First-principles data

PBE+D3(BJ) predicts that SnI4 in P2/c has a mean atomic volume of 39.4 Å^3/atom. As measured, SnI4 (Pa-3) has a volume of 46.07 Å³/atom (diffraction).